How well do first-principles methods describe C6H13InO3 (P1)?

Volume. Calculations give 9.52 Å³/atom with r2SCAN+rVV10. In the lab it is 10.25 Å³/atom (100 K, diffraction).